DFT results

| Formula | Space group | Case | lab value | Functional | Remark | Result |
|---|---|---|---|---|---|---|
| B$_{6}$CrV$_{2}$ | #191 | - | - | r2SCAN | - | unit cell dimension a 5.153 Å; c 3.038 Å |
| MgS$_{7}$SeZn$_{7}$ | #156 | As on the S site (site 6 of 7), 1/21 substitution | - | r2SCAN | - | unit cell dimension a 3.857 Å; c 25.40 Å; average of the 4 shortest interatomic distances from the doping site 2.401 Å; relative variation of the volume per atom 0.608 % |
| LaAuSTe | Pbcm | I substituting for S, 1 in 8 | - | r2SCAN | - | unit cell dimension a 6.570 Å; unit-cell parameter b 7.844 Å; c 8.162 Å; average distance from the dopant site to its nearest neighbor 3.176 Å; relative variation of the volume per atom 2.382 % |
| Mg2PN3 | Cmc21 | As substituting for P, 12.5% As | - | HSE06 | - | unit cell dimension a 9.741 Å; unit-cell parameter b 5.656 Å; c 4.745 Å; average of the 4 shortest interatomic distances from the doping site 1.774 Å; relative variation of the volume per atom 1.364 % |
| CNZr$_{6}$ | #163 | P on the N site, 1/4 substitution | - | r2SCAN | - | unit cell dimension a 5.748 Å; c 10.77 Å; average of the 6 shortest interatomic distances from the doping site 2.528 Å; relative variation of the volume per atom 2.874 % |
| InPd2SnBi | C2/m | - | - | r2SCAN | - | unit cell dimension a 13.59 Å; unit-cell parameter b 4.394 Å; c 9.778 Å; crystal density 9.631 g/cm³; average nearest-neighbor distance ⟨d$_{NN}$⟩ 2.730 Å; angle β between the conventional lattice vectors a and c 129.3 ° |
| C$_{2}$FKO$_{6}$Pb$_{2}$ | #194 | - | a = 5.3, c = 13.93 Å (296 K, diffraction), density 5.807 g/cm³ (X-ray density) | HSE06+D3 | - | unit cell dimension a 5.296 Å; c 14.08 Å; crystal density 5.755 g/cm³; average nearest-neighbor distance ⟨d$_{NN}$⟩ 1.664 Å; average interlayer spacing 7.039 Å |
| AlAs$_{3}$Ga$_{5}$N$_{3}$ | #157 | - | - | r2SCAN | - | unit cell dimension a 6.177 Å; c 5.994 Å |
| Ca$_{2}$Cu$_{4}$Ga$_{3}$Mg | #21 | - | - | r2SCAN | - | unit cell dimension a 5.892 Å; unit-cell parameter b 5.904 Å; c 10.39 Å |
| Cs2RuCl2Br4 | I4/mmm | - | - | PBEsol | - | unit cell dimension a 7.287 Å; c 10.63 Å |
| molybdenum(VI) oxide-II | - | Ru on the Mo site, 1/8 substitution | - | r2SCAN+rVV10 | - | unit cell dimension a 3.896 Å; unit-cell parameter b 3.700 Å; c 7.027 Å; average of the 4 shortest interatomic distances from the doping site 1.847 Å; relative variation of the volume per atom -0.445 % |
| TiS3 | P21/m | - | a = 4.968, b = 3.401, c = 8.81 Å (295 K, powder X-ray diffraction, on the paper's own axes) | r2SCAN+rVV10 | - | unit cell dimension a 4.996 Å; unit-cell parameter b 3.402 Å; c 8.818 Å |
| Sc3GaAl2N6 | P3m1 | C substituting for N (site 6 of 6), 1 in 18 | - | r2SCAN | - | unit cell dimension a 3.330 Å; c 15.75 Å; average of the 4 shortest interatomic distances from the doping site 2.088 Å; relative variation of the volume per atom 0.709 % |
| Co$_{2}$Ni$_{2}$Pt | #139 | - | - | r2SCAN | - | unit cell dimension a 2.599 Å; c 17.35 Å; crystal density 12.19 g/cm³; average nearest-neighbor distance ⟨d$_{NN}$⟩ 2.485 Å; minimum atomic pair distance r$_{min}$ 2.453 Å |
| MoN$_{2}$Ta$_{3}$ | #156 | S on the N site (next to 6 Ta), 1/8 substitution | - | r2SCAN | - | unit cell dimension a 3.105 Å; c 9.730 Å; average of the 6 shortest interatomic distances from the doping site 2.350 Å; relative variation of the volume per atom 3.435 % |
| GaRu$_{2}$Y$_{5}$ | #69 | In on the Ga site, 1/4 substitution | - | r2SCAN | - | unit cell dimension a 10.79 Å; unit-cell parameter b 10.79 Å; c 13.58 Å; average of the 10 shortest interatomic distances from the doping site 3.312 Å; relative variation of the volume per atom 1.103 % |
| CoAsS | Pca21 | Te substituting for As, 1 in 8 | - | r2SCAN | - | unit cell dimension a 5.610 Å; unit-cell parameter b 5.612 Å; c 5.606 Å; average of the 4 shortest interatomic distances from the doping site 2.431 Å; relative variation of the volume per atom 2.636 % |
| Mg$_{3}$S$_{4}$Te$_{2}$Zn$_{3}$ | #156 | Se on the S site (site 2 of 4), 1/12 substitution | - | r2SCAN | - | unit cell dimension a 4.074 Å; c 20.34 Å; average of the 4 shortest interatomic distances from the doping site 2.538 Å; relative variation of the volume per atom 0.815 % |
| CrHfN | #129 | Mn on the Cr site, 1/8 substitution | - | r2SCAN | doubtful: the cells may be in different spin or electronic states, so their differences needn't come from the stated change | unit cell dimension a 3.135 Å; c 7.463 Å; relative variation of the volume per atom 3.415 % |
| Al$_{4}$NiRh$_{2}$ | #166 | - | - | r2SCAN | - | unit cell dimension a 4.139 Å; c 20.03 Å |
| SnSi4C5 | Cm | Ge substituting for Si (site 1 of 4), 1 in 12 | - | r2SCAN | - | unit cell dimension a 10.56 Å; unit-cell parameter b 3.178 Å; c 7.814 Å; average of the 4 shortest interatomic distances from the doping site 1.981 Å; relative variation of the volume per atom 0.987 % |
| HCuOF | P21/c | - | - | HSE06 | - | unit cell dimension a 5.088 Å; unit-cell parameter b 6.427 Å; c 5.333 Å |
| anti-CdCl2-type diyttrium carbide | - | - | a = 3.616, c = 17.965 Å | r2SCAN | - | unit cell dimension a 3.620 Å; c 18.36 Å; crystal density 4.537 g/cm³; average nearest-neighbor distance ⟨d$_{NN}$⟩ 2.487 Å; minimum atomic pair distance r$_{min}$ 2.487 Å |
| Co$_{2}$MnTa | #225 | - | - | r2SCAN | - | unit cell dimension a 5.949 Å; crystal density 11.16 g/cm³; average nearest-neighbor distance ⟨d$_{NN}$⟩ 2.576 Å; minimum atomic pair distance r$_{min}$ 2.576 Å |